V(C4O4)(OH)·3H2O (P-1): theory against experiment

### Volume
| source | value | notes |
|---|---|---|
| r²SCAN+U+rVV10 | 9.42 Å³/atom | calculated |
| experiment | 9.94 Å³/atom | diffraction |